Calculated properties

MnFe3Ni12 [P4/mmm], -0.5% uniaxial strain along [110] by MEAM (force field) → atomic volume 11.2 Å^3/atom
WMoP2As2 [Cm], +0.75% biaxial strain in the (010) plane by PET-OMat-S (machine-learned potential) → atomic volume 16.1 Å^3/atom
Ta5Ru [C2/m], -1.5% biaxial strain in the (001) plane by GGA-PBEsol → atomic volume 16.6 Å^3/atom
YIrGe2 [Cmcm], at 6 GPa by GGA-PBEsol → atomic volume 18.2 Å^3/atom
ilmenite nickel titanium trioxide, R-3 order with 25% unlike pairs by rigid-ion Morse (force field) → atomic volume 10.4 Å^3/atom [experiment: NiTiO3 (R-3): volume 10.11 Å³/atom (diffraction)]
La3Pt3InGaSn [Pm], -1.5% biaxial strain in the (100) plane by r²SCAN → atomic volume 22.9 Å^3/atom
Nb2V3Mo [R-3m] by SevenNet-0 (machine-learned potential) → atomic volume 15.7 Å^3/atom
Ba2SrCaSe3S [C2/m], C2/m order with 42% unlike pairs by GGA-PBEsol → atomic volume 30.4 Å^3/atom
C7H6BrN3O4S2 [P1] by r2SCAN+D3(BJ)-ATM → atomic volume 11.4 Å^3/atom
rubidium dibromoiodate (RbIBr2) [R-3m], -1.2% uniaxial strain along [0001] by GGA-PBEsol → atomic volume 53.1 Å^3/atom
Co2Al3 [P-3m1] by GGA-PBEsol → atomic volume 13.3 Å^3/atom
Ag4Cd2SnGeS8 [Pm], at 4.5 GPa by PET-MAD-S 1.6 (machine-learned potential) → atomic volume 22.0 Å^3/atom
NiSiP2 [P-4m2] by r²SCAN → atomic volume 16.6 Å^3/atom
La2AgGa [Fm-3m] by SG4 → atomic volume 26.2 Å^3/atom
TaRu2 [P6422] by r²SCAN → atomic volume 15.3 Å^3/atom
BaCo2Si [P63/mmc], -3.6% biaxial strain in the (0001) plane by r²SCAN (remark: doubtful) → atomic volume 19.6 Å^3/atom